Computed values

an optimally tuned hybrid (PBE-based) gives trigonal CdAgTlSe2 (P3m1) a tuned share of exact exchange at short range of 26.7 % and a spread of the Wannier function that it's tuned on of 4.69 Å².

r2SCAN+rVV10 predicts that Cs3MgI5 (I4/mcm) has a formation energy of -1.62 eV/atom.

DFT (r2SCAN) gives cubic ZnCuGe (F-43m) a net magnetic moment of 0.00 μB/atom.

DFT (r2SCAN) gives rhombohedral Al2ZrSc2C3O2 (R3m) a volume of 12.0 Å³/atom.

r2SCAN+rVV10 predicts that monoclinic Nb3Na2RbO9 (Cm) has a formation energy of -2.75 eV/atom.

DFT (r2SCAN) predicts that hexagonal Zn5Tm (P6/mmm) has a shear modulus of 60 GPa and a Young's modulus of 148 GPa.

r2SCAN+rVV10 predicts that rhombohedral MgLi3TeCl3 (R3m) has a formation energy of -1.72 eV/atom.

DFT (r2SCAN) gives Na5Sn2 (R-3m) a root-mean-square Fermi velocity of 5.77 10⁵ m/s and a ratio of the middle to the lowest plasma frequency of 1.3.

r2SCAN+rVV10 gives orthorhombic CaTe3 (Cmcm) a net magnetic moment of 0.00 μB/atom.

DFT (PBEsol) predicts that hexagonal Sn3Ti2Zr3 (P6_3/mcm) has a density of 7.39 g/cm³ and a states at Fermi level of 0.57 per eV per atom.

r2SCAN+rVV10 predicts that InVO4 (Cmm2) (no spin) has a volume of 11.7 Å³/atom. Measurements on InVO4 (Cmcm) find a volume of 13.53 Å³/atom (diffraction).

DFT (r2SCAN) predicts that tetragonal PaBaO2N (P4/mbm) has a calculated band gap of 2.02 eV.

DFT (r2SCAN) predicts that triclinic V6Zn17O32 (P-1) has a formation energy of -1.94 eV/atom.

DFT (r2SCAN) gives tetragonal Be3Pd4 (P4/mmm) a volume of 12.1 Å³/atom.

r2SCAN+rVV10 gives K2Te (Fm-3m) a mean linear thermal expansion at 300 K in the full quasi-harmonic approximation by r2SCAN of 28.3 10⁻⁶/K, a share of the positive part of the expansion at 300 K that modes with a negative Grüneisen parameter cancel, by r2SCAN of 2 % and an adiabatic warming under pressure at 300 K by r2SCAN with dispersion forces of 24.3 K/GPa.

time-dependent r2SCAN predicts that cubic BePtOs2 (F-43m) has a main peak of electron energy loss by TDDFT of 29.3 eV.